Simulation summary

formula & space group & experiment & method & cell volume per atom [Å^3/atom] \\
\hline
TlFeO2 & I-42d & - & r2SCAN+U & 17 \\
LaZnNS & R3m & - & r2SCAN+rVV10 & 23 \\
NaCu5Se3 & P4/nmm & - & HSE06 & 17 \\
BrI₄Ta & #12 & - & optB86b-vdW & 38 \\
Ag₂O₄V & #2 & - & r²SCAN & 16 \\
KMnO₄P & #148 & - & r2SCAN+U & 15 \\
BiKSr & #62 & - & r2SCAN+rVV10 & 41 \\
BaMnO₆Si₂ & #4 & - & r2SCAN+U & 14 \\
Br₃CdLi & #156 & - & r2SCAN+D4 & 28 \\
marcasite-type OsSb₂ & - & volume = 21.26 Å³/atom (diffraction) & PBE & 22 \\
YAcOs4P4 & P4/mmm & - & r²SCAN & 17 \\
Fe₂Li₇N₃ & #191 & - & r²SCAN & 11 \\
AsCuF₇ & #74 & - & r2SCAN+rVV10 & 13 \\
LiSe₄SiY & #4 & - & r2SCAN+rVV10 & 25 \\
TmMg5Tl3 & I4mm & - & r²SCAN & 23 \\
orthorhombic ClNaO₄ & - & volume = 13.58 Å³/atom (diffraction) & PBE & 14 \\